ZnCd2MgSe4(1 0 3) surface (No. 82) was studied in r2SCAN+rVV10, where its surface energy equals 0.70 J/m2.
Within r2SCAN with independent particles and HSE06's gap, Zn2GeO4 (zinc germanate) (No. 148) (gap: own, wavelength: 589, thickness: 500) is found to have a spread of the onset of absorption between polarisations of 0.02 eV, an absorption coefficient at 589 nm of 0.00 per μm, a limiting solar efficiency of a film 500 nm thick of 0.0 %, an electronic permittivity by independent particles of 3.03 and a Abbe number of 33.3.
CuP2 (P21/c) was studied in r2SCAN, where its theoretical band gap equals 1.01 eV. In the lab, it shows a band gap of 1.55 eV (optical absorption edge at room temperature).
Si2Te (No. 63) was studied in Boltzmann equation in r2SCAN+rVV10 (remark: without scattering by electrons), where its ratio of the best direction's lattice thermal conductivity to the worst's at 300 K by the Boltzmann equation in r2SCAN equals 19.53, its lattice thermal conductivity in r2SCAN with dispersion forces at 300 K in the worst direction equals 1.30 W/(m K) and its mean lattice thermal conductivity at 300 K by the Boltzmann equation in r2SCAN equals 14.78 W/(m K).
Within OFR2, Al6CoGe2 (No. 189) is found to have a magnetic moment of 0.00 μB/atom.
Within HSE06, BeP2N4 (beryllium phosphorus nitride) (No. 148) is found to have a magnetic moment of 0.00 μB/atom.
ordered Zr0.75Ti0.25N (No. 166) was studied in linear response in r2SCAN, where its electron-phonon coupling λ equals 0.84.
Within r2SCAN+rVV10, Ho2O2S (holmium oxysulfide) (No. 164) (remark: 4f moments left out) is found to have a magnetic moment of 0.00 μB/atom.
Within HSE06, Pb3CaTe4 (No. 65) is found to have a theoretical band gap of 1.32 eV.
Within r2SCAN+rVV10, Ti2MgO4 (No. 63) is found to have a magnetic moment of 0.00 μB/atom.
ZrBiO4 (No. 13) was studied in r2SCAN, where its shear modulus equals 54 GPa and its Young's modulus equals 144 GPa.
Within r2SCAN, Gd2BaSe4 (No. 62) is found to have a density of 6.12 g/cm³, an energy above competing phases of -61 meV/atom and a cohesive energy of 5.16 eV/atom. Experiment gives it a density of 6.21 g/cm³ (CaFe2O4 type, X-ray density).
Within r2SCAN, from the optical spectrum, AlMoB MAB phase (No. 63) is found to have a plasma energy of the free electrons of 3.13 eV.
Within Boltzmann equation in r2SCAN+U, NaCrO2 (P63/mmc) (remark: without scattering by spins) is found to have a ratio of the best direction's lattice thermal conductivity to the worst's at 300 K by the Boltzmann equation in r2SCAN+U of 2.88, a lattice thermal conductivity in r2SCAN+U at 300 K in the worst direction of 11.5 W/(m K) and a mean lattice thermal conductivity at 300 K by the Boltzmann equation in r2SCAN+U of 25.88 W/(m K).
Within r2SCAN, MgInON (Pca21) is found to have a lattice thermal conductivity along a at 300 K by the Boltzmann equation in r2SCAN of 24.44 W/(m K), a lattice thermal conductivity along b at 300 K by the Boltzmann equation in r2SCAN of 21.45 W/(m K), a lattice thermal conductivity along c at 300 K by the Boltzmann equation in r2SCAN of 34.21 W/(m K), a free path beyond which half of the heat is carried at 300 K by the Boltzmann equation in r2SCAN of 186.8 nm, a mean lattice thermal conductivity with one isotope of each element at 300 K by the Boltzmann equation in r2SCAN of 27.47 W/(m K) and a share of the heat-carrying phonons' scattering that is by four-phonon collisions at 300 K by the Boltzmann equation in r2SCAN of 3.8 %.
Mg2HgS3 (Fdd2) was studied in r2SCAN+rVV10, where its static dielectric constant equals 9.1.
Within HSE06, TiDyO3Cl (No. 12) (remark: without LO-TO splitting) is found to have a highest zone-center phonon of 779 cm-1.
Within r2SCAN0, Ba4PtO6 (R-3c) (remark: without LO-TO splitting) is found to have a highest zone-center phonon of 550 cm-1.
Mo4VSi3(1 1 2) surface (No. 140) was studied in r2SCAN, where its work function equals 4.25 eV.
Within r2SCAN, La4IrHg (F-43m) is found to have a magnetic moment of 0.00 μB/atom.
LuTlO3 (No. 185) was studied in HSE06, where its theoretical least direct gap equals 2.40 eV, its density equals 9.89 g/cm³ and its energy above competing phases equals 28 meV/atom.
Within Boltzmann equation in PET-OMat, on a structure that the potential relaxed and DFT didn't, NiRhTeO6 (P42nm) (temperature: 300) (remark: without scattering by spins) is found to have a mean lattice thermal conductivity at 300 K by the Boltzmann equation in a learned potential of 18.87 W/(m K), a lattice thermal conductivity in its best direction at 300 K by the Boltzmann equation in a learned potential of 22.38 W/(m K), a lattice thermal conductivity in its worst direction at 300 K by the Boltzmann equation in a learned potential of 17.12 W/(m K), a ratio of the best direction's lattice thermal conductivity to the worst's at 300 K by the Boltzmann equation in a learned potential of 1.31, a mean lattice thermal conductivity with one isotope of each element at 300 K by the Boltzmann equation in a learned potential of 19.33 W/(m K) and a lattice thermal conductivity along a at 300 K by the Boltzmann equation in a learned potential of 17.12 W/(m K).
Within r2SCAN+rVV10, Bi2TeSe2(3 0 1) surface (No. 62) is found to have a surface energy of 0.26 J/m2.
Within Boltzmann equation in r2SCAN, Al2GaN3 (No. 8) (temperature: 300, grain: 100) is found to have a mean lattice thermal conductivity at 300 K by the Boltzmann equation in r2SCAN of 129.13 W/(m K), a lattice thermal conductivity in its worst direction at 300 K by the Boltzmann equation in r2SCAN of 105.73 W/(m K), a ratio of the best direction's lattice thermal conductivity to the worst's at 300 K by the Boltzmann equation in r2SCAN of 1.48, a mean width of the phonons, as a share of their frequency, at 300 K by the Boltzmann equation in r2SCAN of 0.30 %, a share of the lattice thermal conductivity that is tunnelling between modes at 300 K by the Boltzmann equation in r2SCAN of 0.00 % and a mean lattice thermal conductivity in grains of 100 nm at 300 K by the Boltzmann equation in r2SCAN of 33.80 W/(m K).
Within r2SCAN, Zn3PtSr3 (No. 12) is found to have a shear modulus of 15 GPa and a Young's modulus of 39 GPa.
LuAsO4 (I41/amd) (gap: HSE06, wavelength: 355, thickness: 500) was studied in r2SCAN with independent particles and HSE06's gap, where absorption reaches 1 per μm, where its photon energy at which absorption reaches 1 per μm equals 6.29 eV.
Within r2SCAN, Hf2AcN3 (No. 71) is found to have a formation energy of -1.71 eV/atom.
Within DD-r2SCANH with spin-orbit coupling, TlAlTe2 (I4/mcm) is found to have a theoretical band gap of 1.06 eV.
Ga2Se3 (gallium(III) selenide) (No. 109) was studied in r2SCANh, where its electronic permittivity equals 5.25, its lowest optical vibration at Γ equals 50 cm⁻¹ and its highest vibration at Γ, with the longitudinal shift equals 317 cm⁻¹. Experiment gives Ga2Se3 (phase not stated) an electronic permittivity of 8.9.
Within PBEsol, V4SiN3 (No. 194) is found to have a shear modulus of 116 GPa and a Young's modulus of 304 GPa.
CoHfGe(2 1 0) surface (No. 62) was studied in r2SCAN, where its surface energy equals 1.96 J/m2.
Sc6HO (P-31c) was studied in r2SCAN (remark: the magnetic order is undecided), where its largest atomic moment equals 0.20 μB, its magnetisation equals 0.00 T, its size of the spin polarisation at Fermi level equals 0.00 % and its lead of parallel spins over the best other order equals 0.0 meV per magnetic atom.